Simulation summary

When niobium (+3.6% shear deformation between [110] and [001]) is calculated with GFN1-xTB (tight binding), the energy relative to the unstrained cell is 2.669 meV/atom and the shear stress is 1.400 GPa. We ran GGA-PBEsol on ordered ZnSe₀.₈Te₀.₂ in Immm (remark: doubtful) and found that its density of states within about 0.2 eV of the Fermi level is 0.221 states/eV per atom. We ran r2SCAN+rVV10 on Sc₂PSbO₈ in Cmmm and found that its volume is 11 Å³/atom. We ran vdW-DF-C09 on LaBi₂O₄Cl in P4/mmm and found that its electron effective mass is 0.27 m_e. When L10 NiPd in P4/mmm is calculated with PET-OMat-S (machine-learned potential) (remark: without LO-TO splitting), the highest zone-center phonon is 238 cm-1. We ran HSE on BaZn₂Si₂O₇ in Cmcm (+3% shear deformation between [100] and [001]) and found that its calculated smallest direct gap is 5.414 eV and its median energy of the optical transitions is 13.41 eV. We ran mBEEF on Zn2Si2PSb2As in C2 (+4.5% biaxial strain in the (001) plane, other dimensions held) and found that its calculated smallest direct gap is 0.522 eV. When Ru₃PtAl₄ in Pmmm is calculated with SevenNet-0 (machine-learned potential) (remark: without LO-TO splitting), the highest zone-center phonon is 314 cm-1. We ran PET-OMat-S (machine-learned potential) on In3Al2As3Sb2 in Imm2 and found that its elastic Debye temperature is 245.1 K. When yttrium orthoferrite in Imma is calculated with MACE-MPA-0 (machine-learned potential), the bulk modulus is 159 GPa. We ran rev-vdW-DF2 on vanadium oxydibromide in Immm (in the ferromagnetic phase) and found that its magnetic moment is 0.2 μB/atom. When Ru₄IrCo in P3m1 (ε_[112̄0] = -2.4%, uniaxial) is calculated with GGA-PBEsol, the volume is 13 Å³/atom. When Sb₄TeSe₃I₄ in P3m1 is calculated with rVV10, the hole mass (harmonic mean over directions) is 0.422 m_e, the shear modulus (Hill average) is 12.54 GPa, the Young's modulus (Hill average) is 32.29 GPa, the elastic constant C11 is 54.40 GPa and the elastic constant C12 is 18.63 GPa. We ran GGA-PBEsol on CdH₁₂TeO₉ in R3 and found that its bulk modulus is 39 GPa. When ZrMo2O8 in C2/m (-1.6% uniaxial strain along [001]) is calculated with r²SCAN, the hole mass (harmonic mean over directions) is 2.220 m_e. When Ge8SiC7 in P3m1 is calculated with r²SCAN, the density of states within about 0.4 eV of the Fermi level is 0.227 states/eV per atom. We ran PET-OMat-S (machine-learned potential) on Rh₂Co₃ in I4/mmm and found that its formation energy is 0.1 eV/atom. We ran PET-OMat-S (machine-learned potential) on Na₂ZnMnCl₆ in R3 and found that its formation energy is -1.5 eV/atom. We ran r²SCAN on LuFeC₂ in P4/nmm and found that its density is 9.552 g/cm³, its mean distance to the nearest neighbour is 1.814 Å, its lattice constant a is 3.411 Å, its lattice constant c is 7.616 Å and its mean distance from the Fe site to its 4 nearest neighbours is 2.142 Å. When ordered Cd₀.₅Hg₀.₅Se₀.₂₅Te₀.₇₅ in Fmm2 is calculated with HSE, the lattice constant a is 9.141 Å, the lattice constant b is 9.158 Å, the lattice constant c is 12.90 Å, the density is 6.691 g/cm³ and the mean distance to the nearest neighbour is 2.744 Å. When cerium bromide in P6₃/m is calculated with r²SCAN, the volume is 31 Å³/atom. When CoCu₆ in R3̄ is calculated with r²SCAN, the volume is 11 Å³/atom. When V₃Ru₂ in P4/mmm (ε_biax = +2% in the (110) plane, all other strains zero) is calculated with WC, the density of states within about 0.2 eV of the Fermi level is 1.238 states/eV per atom. We ran GGA-PBEsol on CrRh6Au in P4/mmm and found that its transverse speed of sound in a polycrystal is 3.273 km/s and its elastic Debye temperature is 454.3 K. When stannite Cu2CdGeSe4 in I-42m (-1.2% uniaxial strain along [110]) is calculated with GGA-PBEsol, the energy relative to the unstrained cell is 0.802 meV/atom and the uniaxial stress, positive in tension is -0.817 GPa. We ran GGA-PBEsol on orthorhombic MnCoGe (+3.38% shear deformation between [100] and [001]) and found that its magnetic moment is 1.2 μB/atom. In experiments on unstrained MnCoGe (TiNiSi type, Pnma), the saturation moment per atom is 1.29 μB. We ran r2SCAN+D3(BJ) on ordered In₀.₅Ga₀.₅S₀.₅Te₀.₅ in P3m1 and found that its formation energy is -0.5 eV/atom. We ran GGA-PBEsol on cobalt phosphoselenide in P2₁/c (pressure: 12 GPa) and found that its volume is 14 Å³/atom. We ran r2SCAN+D4 on C₅H₅ClIN in P2₁/m and found that its volume is 14 Å³/atom. In the lab, C5H5ClIN (P21/m) shows a volume of 14.63 Å³/atom (295 K, diffraction). We ran rev-vdW-DF2 on ZrPt₂Se₆ in C2/m (+2.4% (001) biaxial strain) and found that its calculated smallest direct gap is 0.470 eV. When Na₂SrBe₂F₈ in R3̄m is calculated with r2SCAN0, the calculated smallest direct gap is 10.68 eV. We ran HSEsol on Ti₃AlN₂ MAX phase and found that its bulk modulus is 211 GPa.